Simulation summary

formula & symmetry & case & functional & remark & result & experiment \\
\hline
InGa3Se4Te2 & Cm & S substituting for Te (next to 3 Ga), 8.33% S & HSE06 & - & computed largest Eg near the Fermi energy 1.454 eV; computed E_LUMO − E_HOMO 1.454 eV & - \\
Al4 As5 In2 P1 & Cm, #8 & Si_As defect (site 3 of 5), 1 in 15 & LDA & - & computed largest Eg near the Fermi energy 0.835 eV; computed E_LUMO − E_HOMO 0.000 eV & - \\
KNaSr2Br6 & R3 & - & HSE06 & - & computed largest Eg near the Fermi energy 5.672 eV; computed E_LUMO − E_HOMO 5.672 eV & - \\
Hf1 Pt1 Se6 Sn1 & - & 2D sheet & r2SCAN+D3(BJ)-ATM & - & computed largest Eg near the Fermi energy 1.223 eV; computed E_LUMO − E_HOMO 1.223 eV & - \\
Ge1 Hf2 O8 Ti1 & P2, #3 & V_Hf⁰ defect (site 2 of 2), 36-atom cell & r2SCAN & doubtful & computed largest Eg near the Fermi energy 1.939 eV & - \\
Cd9 Se8 Sn1 & Cm, #8 & middle pair & PBE0-1/3 & - & computed largest Eg near the Fermi energy 1.692 eV; computed E_LUMO − E_HOMO 1.692 eV & - \\
Ca3 O8 V2 & C2/m, #12 & Ti_V defect, 1 in 8 & HSE06 & - & computed largest Eg near the Fermi energy 3.082 eV; computed E_LUMO − E_HOMO 2.126 eV; total magnetization of the cell 1 μB; maximum local spin moment 0.777 μB & undoped Ca3 O8 V2 (R3c): optical gap 3.55 eV (powder, UV-vis diffuse reflectance onset) \\
Al1 Ni1 S7 Y3 & P6_3, #173 & Cl_S defect (site 3 of 3), 1 in 14 & HSE06 & doubtful & computed largest Eg near the Fermi energy 1.405 eV & - \\
Au1 Ba2 Br1 O2 & R-3m, #166 & Te_Br defect, 1 in 4 & HSE06 & - & computed largest Eg near the Fermi energy 3.192 eV; computed E_LUMO − E_HOMO 0.000 eV; total magnetization of the cell 1 μB; maximum local spin moment 0.504 μB & - \\
B2 Ba1 Ge1 O6 & R-3, #148 & - & HLE17 & - & computed largest Eg near the Fermi energy 4.849 eV; computed E_LUMO − E_HOMO 4.849 eV & - \\
WO3 & P212121 & F substituting for O (site 3 of 3), 1 in 24 & r2SCAN & - & computed largest Eg near the Fermi energy 1.543 eV; computed E_LUMO − E_HOMO 0.000 eV & undoped WO3 (P21/c): band gap 2.75 eV \\
CsCdZn3As3 & Pmm2 & Hg substituting for Zn (site 2 of 3), 1 in 12 & HSE06 & - & computed largest Eg near the Fermi energy 0.573 eV; computed E_LUMO − E_HOMO 0.573 eV & - \\
Cd2 Hg2 S1 Te3 & Pmm2, #25 & - & HSE06 & - & computed largest Eg near the Fermi energy 0.606 eV; computed E_LUMO − E_HOMO 0.606 eV & - \\
wurtzite ZnO & P6_3mc, #186 & Rh_Zn defect, 1 in 18 & LDA & doubtful & computed largest Eg near the Fermi energy 0.341 eV & undoped ZnO (wurtzite, P63mc): band gap 3.37 eV (bulk) \\
triclinic BiTaO4 & - & - & RS-DDH+SOC & - & computed largest Eg near the Fermi energy 4.117 eV; computed E_LUMO − E_HOMO 4.117 eV & band gap 2.77 eV (powder, UV-visible diffuse reflectance) \\
Fe2 Ge3 & P-4c2, #116 & V_Fe⁰ defect (site 3 of 3), 40-atom cell & HSEsol & - & computed largest Eg near the Fermi energy 0.349 eV; computed E_LUMO − E_HOMO 0.349 eV & - \\
chalcopyrite CuGaS2 & I-42d, #122 & - & TASK & - & computed largest Eg near the Fermi energy 1.849 eV; computed E_LUMO − E_HOMO 1.849 eV & band gap 2.43 eV \\
In2 O7 Si2 & C2/m, #12 & S_O defect (site 3 of 3), 1 in 28 & LDA & - & computed largest Eg near the Fermi energy 2.072 eV; computed E_LUMO − E_HOMO 2.072 eV & - \\
Al1 In6 P7 & C2, #5 & Ga_In defect (site 3 of 3), 1 in 12 & r2SCANh & - & computed largest Eg near the Fermi energy 1.929 eV; computed E_LUMO − E_HOMO 1.929 eV & - \\
double perovskite NaLa2RuO6 & - & Ca_Na defect, 1 in 4 & PBEsol & not the ground state & computed largest Eg near the Fermi energy 0.266 eV; computed E_LUMO − E_HOMO 0.000 eV & - \\
Zn2TiO4 & P4322 & P substituting for O (next to 1 Ti and 3 Zn), 1 in 16 & HSE06 & - & computed largest Eg near the Fermi energy 0.894 eV; computed E_LUMO − E_HOMO 0.894 eV; total magnetization of the cell 1 μB; maximum local spin moment 0.401 μB & undoped Zn2TiO4 (cubic inverse spinel, Fd-3m): optical gap 3.56 eV (direct Tauc plot, phase assigned within multiphase powder, diffuse reflectance Tauc plot) \\
Ba1 Ge1 O5 Zr1 & C2/c, #15 & Al_Ge defect, 1 in 4 & HSE06 & - & computed largest Eg near the Fermi energy 3.277 eV; computed E_LUMO − E_HOMO 2.134 eV; total magnetization of the cell 1 μB; maximum local spin moment 0.736 μB & - \\
Cl6 Li1 Na2 Rh1 & R3, #146 & - & DD-RSH-CAM & - & computed largest Eg near the Fermi energy 6.354 eV; computed E_LUMO − E_HOMO 6.354 eV & - \\
Al2 In2 N7 O1 Sc4 & R3m, #160 & far pair & HSE06 & - & computed largest Eg near the Fermi energy 1.954 eV; computed E_LUMO − E_HOMO 0.000 eV & - \\
MgZn2Se2Te & P3m1 & - & WC & - & computed largest Eg near the Fermi energy 0.547 eV; computed E_LUMO − E_HOMO 0.547 eV & - \\
CaBi2O6 & P-31m & - & HSE06 & - & computed largest Eg near the Fermi energy 2.638 eV; computed E_LUMO − E_HOMO 2.638 eV & - \\
Ga4 In2 P1 Sb5 & P3m1, #156 & - & PBEsol0 & doubtful & computed largest Eg near the Fermi energy 0.464 eV; computed E_LUMO − E_HOMO 0.464 eV & - \\
Li4NpO5 & I4/m & neutral Li vacancy, 30-atom cell & B1WC & doubtful & computed largest Eg near the Fermi energy 1.665 eV & - \\
zinc-blende InP & F-43m, #216 & - & MS-B86bl & - & computed largest Eg near the Fermi energy 0.929 eV; computed E_LUMO − E_HOMO 0.929 eV & band gap 1.35 eV (300 K) \\
Mg2Cu4Si2S2SbTe5 & P1 & far pair & HSE06 & - & computed largest Eg near the Fermi energy 1.399 eV; computed E_LUMO − E_HOMO 0.000 eV & - \\
Mn1 S1 & Cmc2_1, #36 & Sb_S defect, 1 in 16 & HSE06 & doubtful: the moment doesn't fit the electron count, so bands are partly filled on this k-mesh & computed largest Eg near the Fermi energy 0.973 eV; computed E_LUMO − E_HOMO 0.000 eV; total magnetization of the cell 0.500 μB; maximum local spin moment 4.303 μB & - \\
I2 S2 Zr1 & P-1, #2 & - & HSE03 & - & computed largest Eg near the Fermi energy 1.847 eV; computed E_LUMO − E_HOMO 1.847 eV & - \\